Pd2CuAg4Au2 (C2/m) / r2SCAN+rVV10 / volume 15.9 Å³/atom
half-Heusler LiMgP (F-43m) / r2SCAN+rVV10 / volume 17.8 Å³/atom
elpasolite Cs2LiLaCl6 (Fm-3m) / r2SCAN+rVV10 / volume 29.9 Å³/atom
layered LiRhO2 / r2SCAN / volume 9.4 Å³/atom
Tb2W2Si2C (C2/m) / r2SCAN / volume 19.7 Å³/atom
MnP-type tungsten phosphide / r2SCAN / volume 14.5 Å³/atom [observed: volume = 14.39 Å³/atom (diffraction)]
hexagonal AcPtSi (P63/mmc) / r2SCAN / volume 24.0 Å³/atom
SrLaAl6 (P-6m2) / r2SCAN / volume 23.1 Å³/atom